{"formula": "CsCl-type YRh", "experiment": "volume 19.77 Å³/atom (diffraction)", "xc": "RPBE", "cell volume per atom [Å3/atom]": 20.8}
{"formula": "Mg3(BO3)2 (trimagnesium diborate)", "sg": "Pnnm", "experiment": "volume 9.29 Å³/atom (diffraction)", "xc": "HSE06", "cell volume per atom [Å3/atom]": 9.3}
{"formula": "tetragonal pentamolybdenum trisilicide", "sg": "I4/mcm", "experiment": "volume 14.17 Å³/atom (diffraction)", "xc": "HSE06", "cell volume per atom [Å3/atom]": 14.0}
{"formula": "KEuGeS4", "sg": "P21", "experiment": "volume 25.33 Å³/atom (167 K, diffraction)", "xc": "PBE", "cell volume per atom [Å3/atom]": 27.3}
{"formula": "natalyite (NaVSi2O6)", "experiment": "volume 10.70 Å³/atom (diffraction)", "xc": "r2SCAN+U, at 300 K with vibrations", "cell volume per atom [Å3/atom]": 10.8}
{"formula": "B2 ZrRu", "sg": "Pm-3m", "experiment": "volume 17.21 Å³/atom (diffraction)", "xc": "BLYP", "cell volume per atom [Å3/atom]": 18.2}
{"formula": "CsLaP4O12", "sg": "P21", "experiment": "volume 16.23 Å³/atom (293 K, diffraction)", "xc": "PBE+D3", "cell volume per atom [Å3/atom]": 16.5}
{"formula": "orthorhombic calcium dihydride", "experiment": "volume 12.25 Å³/atom (150 K, diffraction)", "xc": "optB88-vdW", "cell volume per atom [Å3/atom]": 11.6}
{"formula": "GaBr3", "sg": "P21/c", "experiment": "volume 32.76 Å³/atom (diffraction)", "xc": "HSE06+D3", "cell volume per atom [Å3/atom]": 31.4}
{"formula": "Ni4B3", "sg": "Pnma", "experiment": "volume 8.36 Å³/atom (diffraction)", "xc": "PBEsol", "cell volume per atom [Å3/atom]": 8.2}
{"formula": "bismuthinite (Bi2S3)", "sg": "Pnma", "experiment": "volume 25.36 Å³/atom (diffraction)", "xc": "vdW-DF2", "cell volume per atom [Å3/atom]": 29.0}
{"formula": "hexagonal tungsten monocarbide", "sg": "P-6m2", "experiment": "volume 10.38 Å³/atom (300 K, diffraction)", "xc": "vdW-DF3-opt2", "cell volume per atom [Å3/atom]": 10.4}
{"formula": "delafossite PdCrO2", "xc": "r2SCAN+D4", "cell volume per atom [Å3/atom]": 11.5}
{"formula": "β-disilver telluride", "sg": "P21/c", "experiment": "volume 22.58 Å³/atom (295 K, diffraction)", "xc": "LDA", "cell volume per atom [Å3/atom]": 21.0}
{"formula": "L21 Ni2HfSn", "experiment": "volume 15.19 Å³/atom (diffraction)", "xc": "RPBE", "cell volume per atom [Å3/atom]": 15.9}
{"formula": "BaSn5", "sg": "P6/mmm", "xc": "r2SCAN+D4", "cell volume per atom [Å3/atom]": 29.9}
{"formula": "trirutile zinc antimonate", "experiment": "volume 11.19 Å³/atom (diffraction)", "xc": "optB88-vdW", "cell volume per atom [Å3/atom]": 11.7}
{"formula": "K3SmAs2S8", "sg": "C2/c", "experiment": "volume 27.49 Å³/atom (220 K, diffraction)", "xc": "vdW-DF2", "cell volume per atom [Å3/atom]": 29.5}
{"formula": "Ti3O5(OH)2 (protonated trititanate)", "sg": "C2/m", "experiment": "volume 11.31 Å³/atom (300 K, diffraction)", "xc": "optB86b-vdW", "cell volume per atom [Å3/atom]": 11.6}
{"formula": "NdIr2", "sg": "Fd-3m", "experiment": "volume 18.33 Å³/atom (diffraction)", "xc": "r2SCAN+D3", "cell volume per atom [Å3/atom]": 18.4}
{"formula": "NiCO3", "sg": "R-3c", "experiment": "volume 8.98 Å³/atom (diffraction)", "xc": "r2SCAN+D4", "cell volume per atom [Å3/atom]": 8.8}
{"formula": "TlAgTe2", "sg": "I-4m2", "experiment": "volume 29.23 Å³/atom (diffraction)", "xc": "PBEsol", "cell volume per atom [Å3/atom]": 27.8}
{"formula": "rock-salt lanthanum monotelluride", "sg": "Fm-3m", "experiment": "volume 33.32 Å³/atom (diffraction)", "xc": "BEEF-vdW", "cell volume per atom [Å3/atom]": 34.7}
{"formula": "cubic elpasolite Cs2KMnF6", "xc": "BLYP", "cell volume per atom [Å3/atom]": 20.1}